r2SCAN with independent particles and HSE06's gap gives trigonal Ba3MgTa2O9 [P-3m1] (on the r2SCAN structure) an electronic dielectric constant of 4.14.

PBE gives orthorhombic BaNiF4 [Cmc2_1] an electronic dielectric constant of 3.00.

HSE06 predicts that tetragonal Sr2CuO2Cl2 [I4/mmm] (on the r2SCAN+rVV10 structure) (remark: on the structure from r²SCAN+rVV10) has an electronic dielectric constant of 3.78. As measured, it has an electronic permittivity of 3.8 (quoted experimental value).

HSEsol gives rock-salt RbCl [Fm-3m] an electronic dielectric constant of 2.27. Experimentally, it has an electronic permittivity of 2.19 (rock-salt, square of optical refractive index).

HSE06 predicts that trigonal Mn4Nb2O9 [P-3c1] (on the r2SCAN+rVV10 structure) (remark: on the structure from r²SCAN+rVV10) has an electronic dielectric constant of 4.78.

revPBE gives monoclinic Ba3V4O13 [C2/c] (remark: it relaxed far from the starting structure) an electronic dielectric constant of 3.29.

HSE06 gives CsCl-type TlBr [Pm-3m] (on the r2SCAN+rVV10 structure) (remark: on the structure from r²SCAN+rVV10) an electronic dielectric constant of 5.53. In the lab, it shows an electronic permittivity of 5.41 (CsCl type).

r2SCAN gives cubic NaI [Fm-3m] an electronic dielectric constant of 3.16. Measurements on it find an electronic permittivity of 3.01 (290 K).